Simulation summary

PET-MAD-S 1.6 (machine-learned potential) run on SiGe (space group R3m), +1% biaxial strain in the (0001) plane (remark: without LO-TO splitting) finished: highest-frequency Γ mode without LO–TO splitting = 452 cm⁻¹ [measured: Si0.5Ge0.5 (diamond-type random alloy, Fd-3m): highest zone-centre phonon 490 cm⁻¹ (film, 300 K, Raman scattering)]
PET-MAD-S 1.6 (machine-learned potential) run on chalcopyrite AlAgSe₂, -3% biaxial strain parallel to (110) (remark: without LO-TO splitting) finished: highest-frequency Γ mode without LO–TO splitting = 373 cm⁻¹
MACE-MPA-0 (machine-learned potential) run on ordered Ta₀.₅Nb₀.₅N (space group Imm2) (remark: without LO-TO splitting) finished: highest-frequency Γ mode without LO–TO splitting = 509 cm⁻¹
LDA run on SnHfO₄ (space group Cmmm) (remark: without LO-TO splitting) finished: highest-frequency Γ mode without LO–TO splitting = 778 cm⁻¹
r2SCAN run on cubic perovskite TiBaO₃, under uniaxial strain of -2.4% in the [110] direction, other dimensions fixed (remark: without LO-TO splitting) finished: highest-frequency Γ mode without LO–TO splitting = 499 cm⁻¹ [measured: unstrained TiBaO3 (P4mm): highest zone-centre phonon 515 cm⁻¹ (single crystal, Raman)]
PET-OMat-S (machine-learned potential) run on InOF (space group Fddd), +4.5% shear strain between [100] and [010] (remark: without LO-TO splitting) finished: highest-frequency Γ mode without LO–TO splitting = 587 cm⁻¹
PET-OMat-S (machine-learned potential) run on FeSr₂TeO₆ (space group Fm3̄m) (remark: without LO-TO splitting) finished: highest-frequency Γ mode without LO–TO splitting = 726 cm⁻¹ [measured: FeSr2TeO6 (C2/m): highest zone-centre phonon 745 cm⁻¹ (powder, Raman)]
MACE-MPA-0 (machine-learned potential) run on Ni₅Fe₂Mn (space group C222) (remark: without LO-TO splitting) finished: highest-frequency Γ mode without LO–TO splitting = 276 cm⁻¹
MACE-MPA-0+D3(BJ) (machine-learned potential) run on ordered BiTe₀.₅Se₀.₅ (space group P3m1) (remark: without LO-TO splitting) finished: highest-frequency Γ mode without LO–TO splitting = 167 cm⁻¹
MACE-MPA-0 (machine-learned potential) run on ordered Al₀.₅InGa₀.₅O₃ (space group R3), using the ScIn₂GaO₆ cell parameters (remark: without LO-TO splitting) finished: highest-frequency Γ mode without LO–TO splitting = 563 cm⁻¹
MACE-MPA-0 (machine-learned potential) run on AgIn (space group P-6m2) (remark: without LO-TO splitting) finished: highest-frequency Γ mode without LO–TO splitting = 138 cm⁻¹
PBEsol run on Be (space group P6₃/mmc), +0.8% biaxial strain parallel to (0001) (remark: without LO-TO splitting) finished: highest-frequency Γ mode without LO–TO splitting = 694 cm⁻¹